Computed values

compound, space group, experiment, theory, remark, Debye average elastic wave velocity (vm) [km s⁻¹], highest acoustic velocity v_max over all propagation directions [km s⁻¹], slowest speed of sound in any crystal direction [km s⁻¹], longitudinal acoustic impedance of the polycrystalline aggregate [MRayl], minimum lattice thermal conductivity at 300 K (Cahill model) [W/m·K]
Ge₃Sb₄O₁₂, No. 220, -, DFT-r2SCAN, -, 2.97, 4.21, 2.58, 20.9, 0.80
Zr3GeO8, I-42m, -, DFT-r2SCAN, -, 3.56, 8.12, 2.18, 42.6, 1.23
YCuTe₂, No. 10, -, DFT-r2SCAN, -, 2.10, 3.97, 1.23, 21.5, 0.43
LaYO₂(O₂), No. 8, -, DFT-r2SCAN, -, 3.52, 6.70, 2.50, 35.3, 1.02
CuV5O12, C2, -, r²SCAN+U, -, 3.38, 6.21, 2.71, 20.3, 1.02
K2V3O8, P4bm, -, r²SCAN+U, -, 2.61, 6.81, 1.79, 13.9, 0.80
Mn₂Ge₃O₈, No. 12, -, r²SCAN+U, -, 3.46, 7.95, 2.02, 36.2, 1.22
pyrite-type ZnSe₂, -, -, DFT-r2SCAN, -, 2.49, 4.59, 1.73, 25.1, 0.61
ordered Mg₀.₅Hg₀.₅O, No. 166, -, DFT-r2SCAN, -, 1.69, 7.36, 0.67, 34.2, 0.74
MgSb2Se4, C2/m, -, r²SCAN+rVV10, -, 1.58, 4.09, 0.63, 15.0, 0.36
Tl₃AsS₃, No. 160, -, r²SCAN+rVV10, -, 1.32, 2.41, 1.10, 16.6, 0.29
Lu₂Hf₂O₇, No. 12, -, DFT-r2SCAN, -, 2.03, 6.17, 0.75, 35.4, 0.69
CuGa₂AsTe₂, No. 119, -, r²SCAN+rVV10, -, 2.62, 4.54, 1.94, 24.9, 0.55
NaCuO₂, No. 12, -, r²SCAN+U, -, 2.93, 8.62, 1.74, 23.1, 1.08
AgMnO₂, No. 12, -, r²SCAN+U, -, 2.43, 7.48, 1.12, 33.0, 0.90
zircon-type ZrSiO₄, -, mean speed of sound = 5.351 km/s (measured elastic constants), DFT-r2SCAN, -, 5.28, 10.17, 3.26, 41.3, 1.48
ZnBeTe₂, No. 122, -, r²SCAN+rVV10, -, 2.71, 4.55, 2.02, 23.4, 0.57
NaGd₂Se₃, No. 71, -, DFT-r2SCAN, "metallic, and in good metals electrons carry most of the heat", 2.60, 4.91, 1.94, 25.9, 0.55
B₂AsP, No. 115, -, DFT-r2SCAN, -, 6.63, 9.64, 5.49, 38.9, 1.51
NiAsO₃, No. 1, -, DFT-r2SCAN, -, 3.39, 7.33, 2.55, 29.0, 1.10
monoclinic AlNbO4, C2/m, -, DFT-r2SCAN, -, 4.84, 9.16, 3.58, 36.2, 1.37
CuAl₃As₂Se₂, No. 115, -, DFT-r2SCAN, -, 3.27, 5.74, 2.39, 22.8, 0.73
HfS₂, No. 62, -, DFT-r2SCAN, -, 2.21, 5.59, 1.04, 33.0, 0.65
MgGaAlS₄, No. 82, -, r²SCAN+rVV10, -, 3.28, 5.93, 2.12, 14.6, 0.74